Calculated properties

crystal  symmetry  case  method  remark  result  experimental value
Hf2Ta3CrC6  Cm, No. 8  -  optB88-vdW  -  magnetization M 0.16 Bohr magnetons per atom  -
SnGe2SiO8  Pmmm, No. 47  -  DFT-PBE  -  cell length a 2.937 angstrom; b-axis lattice constant 6.413 angstrom; lattice parameter c 6.422 angstrom; density ρ 5.765 g/cm3; ⟨dNN⟩ 1.889 angstrom  -
Cu2HgSiSe4  I-4, No. 82  at a pressure of 2 GPa  DFT-PBEsol  doubtful: the gap is so narrow that the bands may be crossed or inverted  computed VBM–CBM gap 0.12 eV  -
GeSiO4  Cmmm  -  DFT-PBE  -  E_form -2.04 eV atom⁻¹  -
CdI2-type MgI2  P-3m1  -  r2SCAN+D3(BJ)  -  atomic volume 34.2 Å3/atom  volume 34.18 Å³/atom (150 K, diffraction)
fcc tantalum  -  -  DFT (LDA)  -  atomic volume 17.8 Å3/atom  Ta (P-421m): volume 18.44 Å³/atom (295 K, diffraction)
Ta2VN3  P-6  -  DFT (LDA)  doubtful  average DOS within approximately ±0.2 eV of the Fermi level 0.192 states/eV per atom  -
Hf2CrN3  P-3m1, No. 164  -  PBE+rVV10L  -  atomic volume 10.6 Å3/atom  -
Sr2TiN2Br2  I4/mmm, No. 139  -  DFT-PBEsol  -  density ρ 4.984 g/cm3; ⟨dNN⟩ 2.428 angstrom; cell length a 4.106 angstrom; lattice parameter c 16.24 angstrom; average first-shell bond length around the Br site 2.813 angstrom  -
ordered AlSb0.5As0.5  P-4m2, No. 115  -  PET-OMat-S (machine-learned potential)  -  atomic volume 26.7 Å3/atom  -
LiPdGa2  Fm-3m, No. 225  biaxial ε∥ = +2.4%, (001) plane  AM05  -  average DOS within approximately ±0.2 eV of the Fermi level 0.243 states/eV per atom; average Fermi velocity 10.29 10⁵ m/s; E(ε) − E(0) 3.144 meV atom⁻¹; mean in-plane normal stress in the tension-positive convention 1.346 GPa  -
W2MoO9  P4/mmm, No. 123  -  DFT-PBEsol  doubtful: it includes the strain energy of another functional's geometry  E_form -2.06 eV atom⁻¹  -